Within PBE, ordered Sc0.75Ga0.25N (Cmmm) is found to have a cell volume per atom of 11 Å³/atom. Within PBE, MgCdSn2O6 (R3) (-2% biaxial strain in the (0001) plane) is found to have a cell volume per atom of 12 Å³/atom. GeSi5N8 (Pm) was studied in PET-OMAD-S (machine-learned potential), where its cell volume per atom equals 11 Å³/atom. Ti4FeIr2Co (R-3m) was studied in PBEsol, where its cell volume per atom equals 14 Å³/atom. CoGe (Pnma) was studied in PBE, where its cell volume per atom equals 13 Å³/atom. cobalt monoaluminide (CoAl) (P213) was studied in PET-MAD-S 1.6 (machine-learned potential), where its cell volume per atom equals 12 Å³/atom. Within PBE, MoCo3GeSi3 (R3) (at 4 GPa) is found to have a cell volume per atom of 12 Å³/atom. Within MACE-MPA-0 (machine-learned potential), SnSi2CGe2 (Imm2) (remark: doubtful: it relaxed to a cell whose proportions differ from the given one's by over 8%) is found to have a cell volume per atom of 19 Å³/atom. ordered Sn0.1Si0.9 (I-4m2) (-0.5% uniaxial strain along [001]) was studied in PET-MAD-S 1.6 (machine-learned potential), where its cell volume per atom equals 21 Å³/atom. In experiments on InI (Cmcm), the volume is 37.20 Å³/atom (diffraction). indium monoiodide (InI) (Cmcm) was studied in r2SCAN, where its cell volume per atom equals 38 Å³/atom. MnNbSe4 (P-6m2) was studied in rev-vdW-DF2, where its cell volume per atom equals 21 Å³/atom. Within GFN1-xTB (tight binding), ordered CoGe0.25Si0.75 (R3) (-3% biaxial strain in the (10-10) plane) is found to have a cell volume per atom of 11 Å³/atom. CuAlC2O6 (R-3) was studied in PBE, where its cell volume per atom equals 9 Å³/atom. Within LDA, MoSiC2 (P3m1) is found to have a cell volume per atom of 11 Å³/atom. Within PET-MAD-S 1.6 (machine-learned potential), Pd6AlBi (P4/mmm) (-1% uniaxial strain along [001]) is found to have a cell volume per atom of 16 Å³/atom. Within PET-MAD-S 1.6 (machine-learned potential), PbSiBi2 (R3m) is found to have a cell volume per atom of 31 Å³/atom. Within PBE+D3(BJ), AgAlNCl (R3m) is found to have a cell volume per atom of 19 Å³/atom. Experimentally, unstrained YN (Fm-3m) has a volume of 14.65 Å³/atom (diffraction). Within PBEsol, rock salt yttrium(III) nitride (Fm-3m) (-1.6% biaxial strain in the (001) plane) is found to have a cell volume per atom of 14 Å³/atom. BAlN2 (P3m1) was studied in PET-MAD-S 1.6 (machine-learned potential), where its cell volume per atom equals 8 Å³/atom. MgCd2HgTe4 (Pm) (-1.5% uniaxial strain along [010]) was studied in SevenNet-0+D3(BJ) (machine-learned potential), where its cell volume per atom equals 34 Å³/atom. ZrTiV4Si12 (P2) was studied in PBEsol, where its cell volume per atom equals 13 Å³/atom. SnSi2Ge3 (Imm2) was studied in GFN1-xTB (tight binding), where its cell volume per atom equals 24 Å³/atom. Experiment gives unstrained Ni (Fm-3m) a volume of 10.94 Å³/atom (diffraction). hcp Ni (P63/mmc) (-1.6% biaxial strain in the (11-20) plane) was studied in CHGNet 0.3.0 (machine-learned potential), where its cell volume per atom equals 11 Å³/atom. ordered Mg0.125Zn0.875O (Pm) (-0.5% uniaxial strain along [001]) was studied in rigid-ion Morse (force field), where its cell volume per atom equals 12 Å³/atom.